Computed values

Q: What does DFT-PBE give for Hf2TiVO8 (space group #8) (+2% (100) biaxial strain)?
A: The net spin moment is 0.1 Bohr magnetons per atom.

Task: estimate the MACE-MPA-0 (machine-learned potential) result for Ir2GeSi2 (space group #139).
Answer: average volume per atom 16 Å^3/atom

Q: What does DFT-r2SCAN give for Bi2Mn2Al2O9 (space group Pbam)?
A: The calculated band gap on the k-point mesh, which may exceed the true gap (0 if below 0.1 eV) is 0.99 eV.

Q: What does PBE+D3 give for a sheet of Sb2STe2 (+0.75% biaxial strain in its plane)?
A: The lowest q = 0 optical phonon frequency ν_opt (minus sign if imaginary) is 38.84 cm⁻¹.

Q: What does HSEsol give for Cd3S2Se (space group #44)?
A: The calculated lowest direct bandgap is 1.735 eV.

Q: What does MACE-MPA-0 (machine-learned potential) give for a sheet of TaTe2?
A: The lowest q = 0 optical phonon frequency ν_opt (minus sign if imaginary) is 103.8 cm⁻¹.

Task: estimate the DFT (LDA) result for orthorhombic MgGeN2 (space group Pna21) (+3% biaxial strain in the (100) plane, other dimensions held).
Answer: energy relative to the unstrained structure 23.15 meV atom⁻¹ and average in-plane normal stress (+ tensile, − compressive) 10.27 GPa

Task: estimate the PET-MAD-S 1.6 (machine-learned potential) result for SrIn2SbP (space group #186) (uniaxial [0001] strain of +1%).
Answer: average volume per atom 30 Å^3/atom

Task: estimate the PET-OMat-S (machine-learned potential) result for In4NPAs2 (space group #111).
Answer: bulk modulus K 61 GPa

Q: What does SevenNet-0 (machine-learned potential) give for rock-salt SnTe (space group Fm-3m) (-3% biaxial strain in the (001) plane)?
A: The lowest q = 0 optical phonon frequency ν_opt (minus sign if imaginary) is 22.50 cm⁻¹.

Q: What does HSE06+D3(BJ)-ATM give for KBiTi2O6 (space group #225)?
A: The calculated band gap Eg is 2.9 eV.
When K0.5Bi0.5TiO3 (alloy, P4mm) is measured, the optical gap is 3.01 eV (ceramic, direct, (αhν)^2 plot, UV-visible Tauc plot).

Task: estimate the DFT-PBEsol result for CuAlC2O6 (space group #148) (+1.5% (0001) biaxial strain, out-of-plane dimension fixed).
Answer: lowest q = 0 optical phonon frequency ν_opt (minus sign if imaginary) 76.32 cm⁻¹

Q: What does SevenNet-0 (machine-learned potential) give for HfTa5C6 (space group #12)?
A: The Voigt–Reuss–Hill shear modulus is 128.6 GPa and the modulus of elasticity (Hill average) is 338.5 GPa.

Q: What does DFT-PBE give for YAlN2 (space group R3m)?
A: The bulk modulus K is 126 GPa.

Task: estimate the DFT (LDA) result for ordered AlAs0.5Sb0.5 (space group #115).
Answer: E_form -0.3 eV per atom

Task: estimate the DFT-PBEsol result for ZrN (zirconium nitride) (space group #225) (lattice parameters set to TiN values).
Answer: N(E) within ~0.2 eV of EF 0.255 states/eV per atom, average Fermi velocity 12.35 10⁵ m/s, Voigt–Reuss–Hill shear modulus 257.2 GPa, modulus of elasticity (Hill average) 684.0 GPa, stiffness matrix element C11 1512 GPa and stiffness matrix element C12 247.6 GPa
Experiment gives unstrained ZrN (NaCl type, Fm-3m) a shear modulus of 159 GPa. Experiment gives unstrained ZrN (fcc, Fm-3m) a Young's modulus of 510 GPa.

Task: estimate the DFT-PBE result for AlN (space group P-6m2).
Answer: average volume per atom 9 Å^3/atom
Experiment gives AlN (P63mc) a volume of 10.43 Å³/atom (diffraction).

Task: estimate the DFT-PBEsol result for Sn2GeSiO8 (space group #35) (-3.6% (010) biaxial strain).
Answer: average electron effective mass 0.28 m_e

Task: estimate the PET-MAD-S 1.6 (machine-learned potential) result for Al3AsSb2 (space group #44) (-3% (001) biaxial strain).
Answer: average volume per atom 26 Å^3/atom

Task: estimate the DFT-PBE result for a sheet of Sb2Se2Te (+3% biaxial strain in its plane).
Answer: mean normal membrane stress (tension positive) 2.178 N/m

Task: estimate the DFT (LDA) result for Cs2Zn3N2Te (space group P6/mmm).
Answer: theoretical density 4.619 g cm⁻³, mean nearest-neighbour (NN) spacing 2.399 Å, lattice parameter along the a axis 6.250 Å, cell length c 6.564 Å and average Te-site bond length (6 nearest neighbors) 3.608 Å

Task: estimate the DFT-r2SCAN result for Sr2ZrNbO6 (space group #123) (P = 1.5 GPa).
Answer: N(E) within ~0.2 eV of EF 0.216 states/eV per atom

Q: What does Tersoff (force field) give for Ge5Si3 (space group P3m1)?
A: The lowest q = 0 optical phonon frequency ν_opt (minus sign if imaginary) is 78.83 cm⁻¹.

Task: estimate the PET-OMAD-S (machine-learned potential) result for Na2SiMoO6 (space group #148).
Answer: Voigt–Reuss–Hill shear modulus 129.7 GPa, modulus of elasticity (Hill average) 314.9 GPa, Poisson's ratio (Voigt–Reuss–Hill average) 0.213, longitudinal acoustic velocity (polycrystalline average) 8.949 km s⁻¹, transverse sound velocity vt of the polycrystalline aggregate 5.402 km s⁻¹ and θD^el 827.1 K